Calculated properties

When HfPtS3Te (P3m1) is calculated with rVV10, the volume is 23.4 Å³/atom.
We ran optB86b-vdW on Ag5In (P-6m2) and found that its volume is 18.2 Å³/atom.
We ran AM05 on SrO2 (strontium peroxide) (Pna2_1) and found that its volume is 14.8 Å³/atom. When SrO2 (I4/mmm) is measured, the volume is 13.76 Å³/atom (diffraction).
We ran r2SCAN on Co2PtNiAl2 (P4mm) and found that its volume is 12.0 Å³/atom.
We ran r2SCAN on TiRhCo2 (I4/mmm) (pressurized to 4.5 GPa) and found that its volume is 11.9 Å³/atom.
We ran SevenNet-0 (machine-learned potential) on Al5P3O3 (Pmm2) and found that its volume is 18.3 Å³/atom.
We ran PBEsol on ScGeNO2 (Imma) and found that its volume is 10.0 Å³/atom.
When wurtzite-stannite MgCu2SiS4 (biaxial ε_∥ = -1.2%, (010) plane) is calculated with PBEsol, the volume is 18.1 Å³/atom. In the lab, unstrained MgCu2SiS4 (Pmn21) shows a volume of 18.83 Å³/atom (293 K, diffraction).
We ran HSE06 on TeO3 (R-3c) and found that its volume is 11.5 Å³/atom. Experiment gives TeO3 (R-3c) a volume of 11.35 Å³/atom (diffraction).
We ran r2SCANh on SnGeSe4 (C2) (-3% uniaxial strain along [100]) and found that its volume is 29.7 Å³/atom.
We ran SOGGA on KRbLaYTe4 (P2/m) (biaxial ε_∥ = -1.6%, (001) plane) and found that its volume is 36.0 Å³/atom.
We ran OFR2 on VW (Fd-3m) and found that its volume is 14.4 Å³/atom.
We ran rVV10 on Ti3TeSe5 (P31m) and found that its volume is 23.5 Å³/atom.
We ran PBEsol on Zr2WIn (P4/mmm) and found that its volume is 19.9 Å³/atom.
When ScGaTe3 (Cmc21) is calculated with rVV10, the volume is 32.0 Å³/atom.
When ordered AlP0.8Sb0.2 (Imm2) is calculated with PBEsol, the volume is 22.0 Å³/atom.
We ran PBEsol on Mg2HgZnS4 (P3m1) and found that its volume is 22.4 Å³/atom.
We ran mBEEF on In4NSbPAs (Cm) and found that its volume is 25.4 Å³/atom.
When MgS (magnesium sulfide) (Pmmn) is calculated with PET-OMAD-S (machine-learned potential), the volume is 24.3 Å³/atom. When MgS (Fm-3m) is measured, the volume is 17.61 Å³/atom (diffraction).
When BaNiCl6 (R-3m) is calculated with LDA, the volume is 21.8 Å³/atom.
We ran r2SCAN on ScAl2CNO (R-3m) and found that its volume is 11.1 Å³/atom.
When SrFeIrSe6 (P312) is calculated with LDA (remark: doubtful), the volume is 21.4 Å³/atom.
When LaAl2Ge2 (P-3m1) is calculated with HSE06, the volume is 22.4 Å³/atom. Experiment gives it a volume of 22.43 Å³/atom (diffraction).
When InAl3P3Sb (Pmm2) is calculated with r2SCAN, the volume is 23.8 Å³/atom.